DFT results

Within PET-OMat-S (machine-learned potential), monoclinic Cu2VTi2Zr3 [C2, No. 5] (remark: without LO-TO splitting) is found to have a highest-frequency Γ mode without LO–TO splitting of 262 1/cm.
rhombohedral SnCd6SSe6 [R3m, No. 160] was studied in MACE-MPA-0 (machine-learned potential) (remark: without LO-TO splitting), where its highest-frequency Γ mode without LO–TO splitting equals 208 1/cm.
Within PET-OMat-S+D3(BJ) (machine-learned potential), triclinic C4H5BrN2O [P-1, No. 2] (remark: without LO-TO splitting) is found to have a highest-frequency Γ mode without LO–TO splitting of 3546 1/cm.
hexagonal ZnSe [P63mc, No. 186] (uniaxial strain ε = -0.8% along [11-20]) was studied in PBEsol (remark: without LO-TO splitting), where its highest-frequency Γ mode without LO–TO splitting equals 246 1/cm. Experimentally, unstrained ZnSe (zinc blende, F-43m) has a highest zone-centre phonon of 205 cm⁻¹ (powder, 300 K, Raman scattering).
Within rVV10, triclinic C7H6N4S [P-1, No. 2] (at 1.5 gigapascals) (remark: without LO-TO splitting) is found to have a highest-frequency Γ mode without LO–TO splitting of 3064 1/cm.
ScTiPbN [P-3m1] was studied in PET-MAD-S 1.6 (machine-learned potential) (remark: without LO-TO splitting), where its highest-frequency Γ mode without LO–TO splitting equals 474 1/cm.
tetragonal RhCuZrMg [P-42m, No. 111] was studied in PBEsol (remark: without LO-TO splitting), where its highest-frequency Γ mode without LO–TO splitting equals 296 1/cm.
Within PET-OMat-S (machine-learned potential), tetragonal Rh2ScYTe2 [P-4m2, No. 115] (remark: without LO-TO splitting) is found to have a highest-frequency Γ mode without LO–TO splitting of 227 1/cm.
Within PBEsol, YNi2C2 [Fddd] (remark: without LO-TO splitting) is found to have a highest-frequency Γ mode without LO–TO splitting of 768 1/cm.
Within rigid-ion Morse (force field), Sr2ZrSnO6 [P21/c] (remark: without LO-TO splitting) is found to have a highest-frequency Γ mode without LO–TO splitting of 890 1/cm.
Within PET-OMat-S (machine-learned potential), cubic CoRuMoNb [F-43m, No. 216] (remark: without LO-TO splitting) is found to have a highest-frequency Γ mode without LO–TO splitting of 200 1/cm.
Cd6Au [R-3] was studied in HSE06 (remark: without LO-TO splitting), where its highest-frequency Γ mode without LO–TO splitting equals 134 1/cm.